| formula | symmetry | system | theory | remark | result | measured |
|---|---|---|---|---|---|---|
| TaTiGe | Fmmm | - | PET-MAD-S 1.6 (machine-learned potential) | - | E_form -0.5 eV per atom | - |
| TaCuAl | P4/nmm, #129 | - | WC | - | N(E) within ~0.2 eV of EF 0.529 states/eV per atom | - |
| Sc2Co2MnFeGe4 | C222, #21 | - | DFT (PBEsol) | not the ground state | compression modulus 144 GPa | - |
| CaMgAu2Al | I-4m2, #119 | - | WC | - | N(E) within ~0.2 eV of EF 0.490 states/eV per atom | - |
| Cd4MgTe5 | I-4m2, #119 | - | rev-vdW-DF2 | doubtful: it includes the strain energy of another functional's geometry | E_form -0.5 eV per atom | - |
| SnTe | Pnma, #62 | - | MS1 | doubtful: the gap is so narrow that the bands may be crossed or inverted | calculated band-gap energy 0.1 eV | SnTe (phase not stated): band gap 0.3 eV (8e+20 carriers per cm³, 4.2 K, p-type, tunnelling) |
| CdZnSe2 | Cm, #8 | - | BEEF-vdW | - | mean atomic volume 27 Å³ per atom | - |
| MgCd5S2Te4 | P3m1 | at 3 GPa | hybrid DFT (HSE06) | - | volumetric strain -5.880 % | - |
| Zn2CdHgSe4 | I-42m, #121 | - | LAK | - | calculated band-gap energy 1.2 eV | - |
| Zr2Rh2AsP | P-4m2, #115 | - | SevenNet-0 (machine-learned potential) | - | C44 7.86 GPa; νH 0.462; longitudinal sound velocity vl (polycrystalline) 4.670 km/s; transverse sound velocity vt of the polycrystalline aggregate 1.246 km/s; θD from elastic constants 159.7 K | - |
| ScRh2Pt | P4/mmm, #123 | - | PET-OMat-S (machine-learned potential) | - | frequency of the lowest Γ-point optical mode (negative values denote imaginary frequencies) 135.3 cm^-1 | - |
| InGa2P2As | I-4m2, #119 | P = 2 GPa | evGW0@r2SCAN | - | calculated Eg (direct) 1.881 eV | - |
| Co2AlSi | P4/mmm | - | PBEsol+SOC | - | N(E) within ~0.2 eV of EF 0.391 states/eV per atom; largest atomic spin magnetic moment 0.578 μB; maximum absolute local orbital moment 0.016 μB | - |
| Hg6S3SeTe2 | P3m1, #156 | - | PET-OMAD-S (machine-learned potential) | without LO-TO splitting | highest Γ-point phonon frequency 274 cm^-1 | - |
| Nb2V3Al | R-3m, #166 | - | vdW-DF3-opt2 | - | mean atomic volume 15 Å³ per atom | - |
| Zr3S2Se4 | R3, #146 | P = 1.5 GPa | vdW-DF3-opt1 | - | mean atomic volume 23 Å³ per atom | - |
| SrZrCu2 | P4/mmm, #123 | - | PET-OMat-S (machine-learned potential) | - | polycrystalline shear modulus in the Voigt-Reuss-Hill approximation 25.74 GPa; Hill-averaged Young's modulus 67.00 GPa; C11 90.06 GPa; C12 44.49 GPa; C13 32.49 GPa; C33 107.7 GPa | - |
| InAu2Sb | R-3m, #166 | +2.4% axial strain in the [1-100] direction | r2SCAN+SOC | - | mean atomic volume 23 Å³ per atom | - |
| ZnCd2S3 | P-3m1 | - | r2SCAN+D3(BJ)-ATM | doubtful | average high-frequency dielectric constant 8.068; direction-averaged n(0) 2.840 | - |
| Ru2Ge | Fm-3m, #225 | - | RPA@r2SCAN | - | E_form 0.3 eV per atom | - |
| PbSn3Te2Se2 | Cmmm, #65 | - | DFT-LDA | - | E_form -0.3 eV per atom | - |
| SrAuCuSi2 | I-4m2, #119 | uniaxial strain ∥ [001]: +1.6%, transverse dimensions constant | MS2 | - | N(E) within ~0.2 eV of EF 0.305 states/eV per atom | - |
| Sc2Zr2Ag | I4/mmm, #139 | - | BEEF-vdW | - | N(E) within ~0.2 eV of EF 1.322 states/eV per atom | - |
| CsRbMgSe2 | I-4m2, #119 | - | DFT (PBEsol) | without LO-TO splitting | highest Γ-point phonon frequency 201 cm^-1 | - |
| Ga2Al2BAs5 | R3m, #160 | - | DFT (PBEsol) | - | compression modulus 77 GPa | - |
| Ge3S2SeTe3 | R3 | - | hybrid DFT (HSE06) | doubtful: it includes the strain energy of another functional's geometry | E_form 0.1 eV per atom | - |
| HgO | R3m | - | sX-LDA | - | calculated band-gap energy 0.0 eV | HgO (Pnma): band gap 2.21 eV (300 K) |
| ScTiCo4Al2 | P4/mmm, #123 | - | MACE-MPA-0 (machine-learned potential) | without LO-TO splitting | highest Γ-point phonon frequency 359 cm^-1 | - |
| In3GaSe2S2 | Cm, #8 | - | rVV10 | - | E_form -0.5 eV per atom | - |
| LuAuO2 | P63/mmc | - | DFT (r2SCAN) | - | calculated density 10.74 g/cm3; nearest-neighbor distance averaged over all atoms 2.080 Å; a-axis length 3.447 Å; lattice parameter c 12.14 Å; mean distance between the gold site and the 2 closest atoms 2.030 Å | - |
| SbP5 | Cm | - | rev-vdW-DF2 | doubtful: two programs disagree under rev-vdW-DF2 | electron effective mass 0.35 m₀ | - |
| YAg2In | Fm-3m | - | DFT (PBEsol) | - | mean atomic volume 20 Å³ per atom | volume 20.66 Å³/atom (diffraction) |